compound; symmetry; measured; theory; CB to CB+1 separation ΔE at the CBM k-point [eV]; smallest energy separation to the next band among states near the valence band maximum [eV]; hole effective mass in the lightest direction [m₀]; effective hole mass m_h* along the direction of largest mass [m₀]; abs(E_v↑ − E_v↓) [eV]; vertical energy spacing from the valence band edge to the next band below [eV]
tetragonal SrNdAlO4; No. 107; -; r2SCAN+rVV10; 1.87; 0.09; 0.92; 47.81; 0.00; 0.43
double perovskite Ba2YBiO6; No. 225; -; r2SCAN+rVV10; 3.89; 0.00; 2.17; 2.17; 0.00; 0.00
stannite Cu2ZnGeS4; -; -; r2SCAN; 1.39; 0.00; 0.76; 0.84; 0.00; 0.00
monoclinic Ca2Ni3O8; No. 12; -; r2SCAN; 0.38; 0.05; 3.59; 17.11; 0.00; 0.13
monoclinic Mg5CdO6; No. 12; -; r2SCAN+rVV10; 3.63; 0.41; 0.68; 6.18; 0.00; 0.64
tetragonal Pb3Ti2O7; No. 139; -; r2SCAN; 0.00; 0.17; 0.39; 2.65; 0.00; 0.33
monoclinic Na2BeB2O5; No. 15; -; r2SCAN+rVV10; 1.67; 0.00; 4.39; 18.79; 0.00; 0.15
orthorhombic Li2GeO3; No. 36; -; r2SCAN; 3.44; 0.00; 2.86; 8.10; 0.00; 0.00
CuCdAlTe3; C2221; -; r2SCAN+rVV10; 0.54; 0.00; 0.71; 0.82; 0.00; 0.02
scheelite-type SrMoO4; -; -; r2SCAN+rVV10; 0.30; 0.00; 2.50; 13.25; 0.00; 0.00
tetragonal K2MgZnF6; No. 123; -; r2SCAN+rVV10; 3.66; 0.58; 0.84; 9.84; 0.00; 0.92
rhombohedral Li2TcI6; No. 148; -; r2SCAN+rVV10; 0.06; 0.03; 0.65; 2.89; 0.00; 0.11
calcite-type GaBO3; -; -; r2SCAN; 2.26; 0.00; 2.09; 3.39; 0.00; 0.00
GaSiO3; P-31m; -; r2SCAN+rVV10; 2.06; 1.31; 0.30; 1.61; 0.00; 1.50
orthorhombic CoC2N4H2; No. 58; -; r2SCAN+rVV10; 0.38; 0.00; 2.88; 4.69; 0.22; 0.63
tetragonal Bi2O2Se; No. 139; hole mass = 0.3 m_e (single crystal, transverse, ARPES); r2SCAN; 3.85; 0.22; 0.46; 26.4; 0.00; 0.27
MgAl2O4 spinel; Fd-3m; -; r2SCAN; 2.89; 0.00; 3.73; 3.73; 0.00; 0.08
orthorhombic Ba2SiO4; No. 62; -; r2SCAN+rVV10; 0.26; 0.00; 1.52; 28.73; 0.00; 0.09
monoclinic PbB2Se4; No. 14; -; r2SCAN; 0.25; 0.00; 0.50; 3.14; 0.00; 0.18
tetragonal Sr8As5I; No. 82; -; r2SCAN+rVV10; 0.04; 0.00; 0.80; 0.95; 0.00; 0.00
monoclinic BiAuW2O8; No. 12; -; r2SCAN+rVV10; 0.24; 0.06; 1.21; 10.3; 0.00; 0.11
molybdomenite (PbSeO3); -; -; r2SCAN; 0.59; 0.20; 1.20; 7.90; 0.00; 0.57
chalcopyrite AgAlSe2; -; -; r2SCAN+rVV10; 1.01; 0.21; 0.84; 1.37; 0.00; 0.28
rhombohedral AlVO3; No. 148; -; r2SCAN+rVV10; 0.28; 0.26; 3.83; 10.8; 0.00; 0.32